DFT results

Within r²SCAN+rVV10, SiCl2 (Pnma) is found to have a volume per atom of 27 A^3/atom. As measured, SiCl2 (C2/c) has a volume of 30.35 Å³/atom (293 K, diffraction).
Nb4Cu3O13 (P-1) was studied in r2SCAN, where its volume per atom equals 14 A^3/atom.
Within r2SCAN, AgLi3F5 (R-3c) is found to have a volume per atom of 10 A^3/atom.
LuThAu2 (Amm2) was studied in r2SCAN, where its volume per atom equals 25 A^3/atom.
Sn9Au6Mg5 (R3m) was studied in r2SCAN, where its volume per atom equals 24 A^3/atom.
magnesium tellurite (R-3) was studied in vdW-DF3-opt2, where its volume per atom equals 15 A^3/atom.
Within r²SCAN+rVV10, ZnBaGe2Se6 (P1) is found to have a volume per atom of 26 A^3/atom.
KNbO3 (Pm-3m) was studied in r2SCAN, where its volume per atom equals 13 A^3/atom. Experimentally, KNbO3 (P4mm) has a volume of 12.98 Å³/atom (diffraction).